Simulation summary

Fe2Ni3 (C2/m) | DFT-r2SCAN | magnetization M 1.59 μB/atom; vs experimental value: Fe0.4Ni0.6 (alloy, Fm-3m): saturation moment per atom = 1.5 μB (magnetisation)
CuMgInTe3 (Cm, monoclinic) | DFT-HSE06 | magnetization M 0.00 μB/atom
Sr2Ag5Cd5 (Pmmm) | DFT-r2SCAN | magnetization M 0.00 μB/atom
Ti2PtN (Cmcm, orthorhombic) | DFT-r2SCAN | magnetization M 0.00 μB/atom